DFT results

HSE06@PBE gives a two-dimensional crystal of ZrPtS<sub>2</sub>Se<sub>2</sub> (+3% in-plane uniaxial strain perpendicular to the shortest lattice vector, other dimensions fixed) a theoretical smallest direct gap of 1.561 eV.

MACE-MPA-0+D3(BJ) (machine-learned potential) gives Al<sub>2</sub>SeS (P3m1, no. 156) a shear modulus (Hill average) of 12.65 GPa, a Young's modulus (Hill average) of 33.00 GPa, an elastic constant C11 of 97.50 GPa, an elastic constant C12 of 32.49 GPa, an elastic constant C13 of 7.78 GPa and an elastic constant C33 of 25.12 GPa.

DFT (PBEsol) predicts that MgZn<sub>3</sub>O<sub>4</sub> (Pm, no. 6) (+1.5% [001]/[100] shear strain) has an energy relative to the unstrained cell of 0.322 meV/atom and a shear stress of 0.573 GPa.

DFT (PBE) gives a two-dimensional crystal of BiSbSTe<sub>2</sub> (biaxially strained in plane by -0.5%) an energy relative to the unstrained cell of 0.552 meV/atom and a mean in-plane stress, positive in tension of -0.430 N/m.

DFT (PBEsol) gives Pd<sub>3</sub>Nb<sub>2</sub>Se<sub>8</sub> (Pbam, no. 55) (under 1.5 GPa) an electron effective mass of 0.51 m_e.

DFT (PBEsol) predicts that CdZn<sub>3</sub>S<sub>3</sub>Se (P3m1, no. 156) has a formation energy of -0.70 eV/atom.

HSE06@PBE predicts that SnSiO<sub>4</sub> (Cc, no. 9) ([100] axis strained by -1.5%, remaining dimensions unchanged) has a theoretical smallest direct gap of 4.659 eV.

MACE-MPA-0 (machine-learned potential) gives InB<sub>3</sub>P<sub>2</sub>Sb<sub>2</sub> (Pm, no. 6) a shear modulus (Hill average) of 25.00 GPa and a Young's modulus (Hill average) of 65.78 GPa.

rigid-ion Morse (force field) predicts that MgZn4O5 (R-3m) has a shear modulus (Hill average) of 110.9 GPa, a Young's modulus (Hill average) of 277.6 GPa, an elastic constant C11 of 338.3 GPa, an elastic constant C12 of 113.3 GPa, an elastic constant C13 of 106.1 GPa and an elastic constant C33 of 345.6 GPa.

DFT-LDA gives NbWS<sub>2</sub>Se<sub>2</sub> (P3m1, no. 156) a volume of 19.1 Å³/atom.

PET-OMat-S (machine-learned potential) gives InAg<sub>2</sub>BiSb<sub>2</sub> (R3m, no. 160) a volume of 27.5 Å³/atom.

DFT (PBE) gives Al3PAs2 (I-4m2) an elastic constant C13 of 52.85 GPa, an elastic constant C33 of 110.2 GPa, an elastic constant C44 of 54.01 GPa, a Poisson's ratio (Hill average) of 0.256, a Vickers hardness (empirical estimate) of 6.370 GPa and a longitudinal speed of sound in a polycrystal of 6.333 km/s.

CHGNet 0.3.0 (machine-learned potential) predicts that CsAgO (I4/mmm, no. 139) (+0.75% uniaxial strain parallel to [100]) has a volume of 28.3 Å³/atom. Measurements on unstrained CsAgO (I4/mmm) find a volume of 26.96 Å³/atom (diffraction).

MACE-MPA-0 (machine-learned potential) gives SnGe2SeTe2 (Imm2) (+1.2% biaxial strain in the (001) plane) an energy relative to the unstrained cell of 1.888 meV/atom and a mean in-plane stress, positive in tension of 0.879 GPa.

DFT (PBE) predicts that AlIn<sub>3</sub>PAs<sub>3</sub> (Amm2, no. 38) has a volume of 27.2 Å³/atom.

MACE-MPA-0 (machine-learned potential) gives CdSiSb2 (R3m) (remark: doubtful: it includes the strain energy of another functional's geometry) a formation energy of 0.15 eV/atom.